Calculated properties

According to r2SCAN, rhombohedral Zn4Mg3Se3Te4 (R3m) has a calculated minimum direct energy gap of 1.026 eV.

At the LAK level, Ba2SrI6 (P-62m) (-0.8% uniaxial strain along [11-20]) shows a calculated minimum direct energy gap of 3.367 eV.

At the HSE06 level, trigonal ordered CdSe0.5Te0.5 (P3m1) (applied [0001]–[11-20] shear of +3%) shows a calculated minimum direct energy gap of 1.030 eV, an elastic strain energy of 1.157 meV atom⁻¹ and a shearing stress (τ) of 0.384 GPa.

At the sX-LDA level, Ca2CO4 (Pnma) shows a calculated minimum direct energy gap of 5.234 eV.

At the r2SCAN level, In3GaP3As (P3m1) shows a calculated minimum direct energy gap of 0.446 eV.

According to PBEsol+D3(BJ), triclinic C18H12N4 (P-1) has a calculated minimum direct energy gap of 1.610 eV.

At the LDA level, C18H12F4 (P-1) (+2% uniaxial strain along [010], other dimensions held) shows a calculated minimum direct energy gap of 1.592 eV.

According to PBE0, triclinic C16H4Cl4N4 (P-1) has a calculated minimum direct energy gap of 3.012 eV.

At the HSE06 level, tetragonal Sr2SnO4 (P42/ncm) (+1% strain along [001], no Poisson relaxation) shows a calculated minimum direct energy gap of 4.511 eV, a median optical transition energy of 10.81 eV, an elastic strain energy of 0.856 meV atom⁻¹ and a uniaxial stress (tension positive) of 2.107 GPa. Measurements on unstrained Sr2SnO4 (Cmce) find an optical gap of 4.6 eV (roughly, at an unstated temperature, by optical absorption).

At the HSE06+D3(BJ) level, monoclinic PdGeS4 (P2/m) shows a calculated minimum direct energy gap of 1.188 eV.

According to evGW0@r2SCAN, InAl3PAs3 (Pmm2) has a calculated minimum direct energy gap of 2.100 eV.

According to HSE06+D3(BJ), C10H6S2 (P-1) (at 4 GPa) has a calculated minimum direct energy gap of 2.692 eV.

According to HSE06, ZnBeSeTe (P3m1) has a calculated minimum direct energy gap of 2.091 eV and a directional harmonic mean hole mass ⟨1/m_h*⟩⁻¹ of 0.341 m0.

At the GW (G₀W₀@PBEsol) level, monoclinic C8H6Te2 (P21/c) shows a calculated minimum direct energy gap of 3.413 eV.

At the SCAN level, orthorhombic PbSnSeTe (Amm2) (remark: doubtful: the gap is so narrow that the bands may be crossed or inverted) shows a calculated minimum direct energy gap of 0.409 eV.

At the HSE06 level, orthorhombic Mg2La3AlO8 (Amm2) shows a calculated minimum direct energy gap of 3.779 eV.

At the B1WC level, rhombohedral VS2H (R3m) (+1% uniaxial strain parallel to [1-100]) shows a calculated minimum direct energy gap of 3.066 eV.

According to r2SCANh, zinc blende InP (F-43m) (applied [001]–[110] shear of +4.5%) has a calculated minimum direct energy gap of 1.403 eV, an elastic strain energy of 7.842 meV atom⁻¹ and a shearing stress (τ) of 2.172 GPa. Experiment gives unstrained InP (sphalerite, F-43m) a band gap of 1.3 eV.

According to PBEsol, Mg3MoO6 (C2/m) has a calculated minimum direct energy gap of 1.747 eV.

According to LDA, C10H24P2O4 (C2/m) (at 2 GPa) has a calculated minimum direct energy gap of 3.258 eV.

At the rVV10 level, rhombohedral P2O3 (R3m) shows a calculated minimum direct energy gap of 4.070 eV.

At the HSE06 level, Rb2AsGeH (P21/m) shows a calculated minimum direct energy gap of 0.942 eV.

At the HSE06+D3(BJ) level, orthorhombic OF2 (Pnma) shows a calculated minimum direct energy gap of 5.438 eV.

At the HSE06 level, CsY5S8 (C2/m) shows a calculated minimum direct energy gap of 3.268 eV.